First-principles data

compound	symmetry	system	theory	remark	result	experiment
NiW	Pm-3m	-	revPBE	-	E_form 0.3 eV per atom	-
wurtzite InN	P63mc	-0.8% biaxial strain in the (0001) plane	PET-OMat-S (machine-learned potential)	-	energy relative to the unstrained structure 1.488 meV/atom; average in-plane stress (tensile positive) -1.899 GPa	-
AuZnAs	F-43m	-	PET-OMat-S (machine-learned potential)	-	lowest zone-center optical phonon frequency (negative if imaginary) 22.99 cm-1	-
RuRh	P3m1	-	r2SCAN	-	atomic volume 14 Å³ per atom	-
SnAuPdSb	P3m1	-	r2SCAN	-	incompressibility 100 GPa	-
Zn2SeO	P-4m2	-	PBEsol	-	mass density 5.695 g cm⁻³; average distance from each atom to its closest neighbor 2.134 angstrom; average distance from Se to its 4 nearest neighbors 2.388 angstrom; average distance from O to its 4 nearest neighbors 2.049 angstrom	-
WAlCO	P3m1	constrained to the AlWCN lattice	PBEsol	-	product of resistivity and electron mean free path in the ab plane 12.24 10⁻¹⁶ Ω m²; ρλ along the c-axis 25.39 10⁻¹⁶ Ω m²	-
PtZrGe	F-43m	-2% biaxial strain parallel to (111)	PBEsol	-	G_H 67.07 GPa; modulus of elasticity (Hill average) 178.7 GPa; energy relative to the unstrained structure 14.74 meV/atom; average in-plane stress (tensile positive) -5.998 GPa; Poisson's ratio (Voigt–Reuss–Hill average) 0.332	-
GaAlO3	R3m	+1% biaxial strain in the (0001) plane	rev-vdW-DF2	-	lowest zone-center optical phonon frequency (negative if imaginary) 132.4 cm-1	-
CuScS2	P3m1	-	LAK	-	atomic volume 19 Å³ per atom	volume 18.40 Å³/atom (diffraction)
alpha-Ta2C	P-3m1	+1% uniaxial strain along [0001]	PBEsol	-	phonon-limited basal-plane resistivity at 300 K 16.46 μΩ-cm; phonon-limited resistivity along the c axis at 300 K 13.43 μΩ-cm; total EPC strength λ 0.178; electronic mean free path at T = 300 K 17.80 nm	unstrained Ta2C (P-3m1): resistivity 49 μΩ cm (293 K)
YBi2O4Cl	P4/mmm	-	PBEsol	-	lattice constant a 3.845 angstrom; c lattice constant 8.830 angstrom; mass density 7.713 g cm⁻³; average distance from each atom to its closest neighbor 2.381 angstrom	a = 3.849, c = 8.885 Å (diffraction)
L12 Cu3Pt	-	under uniaxial strain of -1.2% in the [001] direction	LDA	doubtful	applied uniaxial stress (σ > 0 for tension) -1.156 GPa	-
B2 ScRu	Pm-3m	-	r2SCAN	-	density of states within about 0.2 eV of the Fermi energy 0.786 states/eV per atom; average band velocity magnitude at E_F 5.948 10⁵ m/s; orientationally averaged unscreened plasma frequency 7.597 eV; directionally averaged resistivity–mean free path product 6.524 10⁻¹⁶ Ω m²	-
AlInP2	P3m1	-	PBEsol	-	E_form -0.4 eV per atom	-
CaCu5	P6/mmm	-	PBEsol	without LO-TO splitting	highest-frequency Γ mode without LO–TO splitting 269 cm-1	-
TiVC	R3m	constrained to the ZrTiC lattice	r2SCAN	-	room-temperature resistivity 60 μΩ-cm	-
cubic ScN	-	-	PBE	-	atomic volume 11 Å³ per atom	volume 10.94 Å³/atom (diffraction)
3C-SiC	-	P = 6 GPa	Tersoff (force field)	-	atomic volume 10 Å³ per atom	SiC (F-43m) at ambient pressure: volume 10.35 Å³/atom (diffraction)
AlB2-type VB2	-	+1.5% strain along the [11-20] axis, no transverse cell relaxation	r2SCAN	-	density of states within about 0.2 eV of the Fermi energy 0.386 states/eV per atom; average band velocity magnitude at E_F 5.040 10⁵ m/s; orientationally averaged unscreened plasma frequency 6.106 eV; directionally averaged resistivity–mean free path product 7.262 10⁻¹⁶ Ω m²; energy relative to the unstrained structure 3.765 meV/atom; applied uniaxial stress (σ > 0 for tension) 10.22 GPa	-
CaCN2	R-3m	constrained to the CdCN2 lattice	PBEsol	-	lowest zone-center optical phonon frequency (negative if imaginary) 284.5 cm-1	-
Ba2NBr	C2/m	-	PBEsol	-	Debye temperature Θ_D from the average sound velocity 204.1 K	-
SnSi5	I-4m2	-1.5% biaxial strain parallel to (001)	GFN1-xTB (tight binding)	-	atomic volume 23 Å³ per atom	-
MgGeN2	R-3m	-	PBEsol	-	lowest zone-center optical phonon frequency (negative if imaginary) 213.6 cm-1	-
Mo6SiGe	Pm-3	-	PBEsol	-	mass density 9.612 g cm⁻³; average distance from each atom to its closest neighbor 2.503 angstrom; lattice constant a 4.889 angstrom; average distance from Si to its 12 nearest neighbors 2.729 angstrom; average distance from Ge to its 12 nearest neighbors 2.737 angstrom	-
AlB2-type YB2	P6/mmm	at 12 GPa	PBE	-	calculated energy gap 0.0 eV	YB2 (P6/mmm) at ambient pressure: band gap 0 eV (metallic, no gap)
rock-salt BaTe	Fm-3m	+2% biaxial strain in the (001) plane, other dimensions held	PBEsol	doubtful	electron band mass 0.36 m_0	-
zinc-blende AlSb	-	-3% biaxial strain parallel to (110)	PBEsol on HSE06 bands + spin-orbit coupling	-	isotropically averaged electron mobility μ_e at 300 K 266.8 cm2/V·s; 300 K electron mobility averaged within the strain plane 97.48 cm2/V·s; electron mobility μ_⊥ (perpendicular to the strained plane, T = 300 K) 605.6 cm2/V·s; directionally averaged hole mobility at 300 K 1245 cm2/V·s; mean in-plane hole mobility at 300 K (plane of strain) 1632 cm2/V·s; hole mobility μ_h normal to the plane of strain at 300 K 472.7 cm2/V·s	unstrained AlSb (F-43m): electron mobility 200 cm²/(V s) (298 K); unstrained AlSb (cubic, F-43m): hole mobility 400 cm²/(V s)
Ag2S	Pn-3m	-	optB88-vdW	-	calculated energy gap 1.6 eV	Ag2S (P21/c): band gap 1.1 eV (approximate)
AlB2-type TiB2	P6/mmm	-	r2SCAN	doubtful	orientationally averaged unscreened plasma frequency 3.653 eV; ab-plane unscreened plasma frequency 3.729 eV; free-carrier plasma energy in the c direction 3.496 eV	-
ZnAgN	F-43m	-	WC	-	atomic volume 13 Å³ per atom	-
D022-TiGa3	I4/mmm	-	PBE	-	density of states within about 0.2 eV of the Fermi energy 0.356 states/eV per atom; average band velocity magnitude at E_F 5.553 10⁵ m/s	-